M08-SO gives WO2Cl2 (Pmc21) (biaxially strained by -3% in the (100) plane) a computed smallest direct gap of 5.352 eV. As measured, unstrained WO2Cl2 (Cc) has a band gap of 2.8 eV (UV-vis diffuse reflectance). GGA-PBEsol predicts that Ba2CaS3 (P-3m1) (remark: without LO-TO splitting) has a highest zone-center phonon of 270 cm⁻¹.